Compound & Symmetry & Case & measured & Functional & Remark & Result \\
\hline
Ag & Fm3̄m & - & volume = 17.05 Å³/atom (293 K, diffraction) & PBE & - & average volume per atom 17.8 Å³/atom \\
zinc blende CdSe & F4̄3m & - & CdSe (P63mc): volume = 28.05 Å³/atom (diffraction) & PBE+D3(BJ) & - & average volume per atom 28.8 Å³/atom \\
inverse spinel Mg₂SnO₄ & Imma & - & - & r²SCAN & doubtful & orientationally averaged effective hole mass (harmonic average) 2.103 m_e \\
Sr₂HfCrO₆ & P4/mmm & - & - & PBEsol & - & volumetric mass density 6.698 g/cm³; average nearest-neighbor distance ⟨dNN⟩ 2.092 Å; lattice parameter a 3.984 Å; cell parameter along the c axis 7.835 Å; mean Hf-site bond distance (CN = 6) 2.016 Å \\
Si₅C₃Ge₂ & Imm2 & under 6 GPa pressure & - & LDA & - & longest center-to-vertex distance in the C coordination polyhedron 1.954 Å; relative volume change -4.224 % \\
Ba₂BiTaO₆ & R3̄ & - & - & r²SCAN & - & average volume per atom 15.8 Å³/atom \\
ordered MoS₁.₂₅Se₀.₇₅ & Pm & -2.4% biaxial strain in (001), no Poisson relaxation & - & GFN1-xTB (tight binding) & doubtful: it relaxed to a cell whose proportions differ from the given one's by over 8% & strain energy per atom 12.31 meV per atom; mean in-plane stress σ∥ (positive = tensile) -4.593 GPa \\
ordered Ge₀.₁₂₅Si₀.₈₇₅ & R3 & (0001)-plane biaxial strain: -0.5% & - & PBEsol & - & average volume per atom 18.2 Å³/atom \\
GeSi₁₁ & Cm & (001)-plane biaxial strain: +3.6% & - & optB88-vdW & - & computed Eg^dir 0.687 eV \\
ZrSi & Cmmm & - & ZrSi (Cmcm): volume = 17.49 Å³/atom (diffraction) & PBE & - & average volume per atom 18.2 Å³/atom \\
Ru₅Pt & P6̄m2 & - & - & PBE & - & elastic stiffness c33 549.6 GPa; elastic stiffness c44 125.2 GPa \\
Mg₇La & P4/mmm & (001)-plane biaxial strain: +2% & - & SevenNet-l3i5 (machine-learned potential) & - & strain energy per atom 0.839 meV per atom; mean in-plane stress σ∥ (positive = tensile) 0.251 GPa \\